Formula; Symmetry; Case; measured; Method; Result
monoclinic ScI₂Br; C2/m, No. 12; -; -; HSE; calculated Eg (direct) 2.97 eV
NaCl-type tin monosulfide; -; -; SnS (Pnma): formation enthalpy = -100 kJ/mol (298 K); r²SCAN; formation enthalpy -0.39 eV/atom
YGG (yttrium gallium garnet); -; -; band gap = 6.6 eV (garnet, 298 K); G0W0 with the Bethe-Salpeter equation (from r2SCAN); "calculated Eg^opt (G0W0+BSE) 5.74 eV; lowest direct exciton energy (G0W0+BSE) 5.74 eV; calculated binding energy of the exciton associated with the optical gap 0.30 eV"
tetragonal germanium dioxide; -; gap: G0W0, wavelength: 589, thickness: 500; band gap = 4.68 eV (rutile, 10 K, optical absorption); G0W0 from r2SCAN; calculated G₀W₀ quasiparticle gap to which the spectrum is aligned 4.50 eV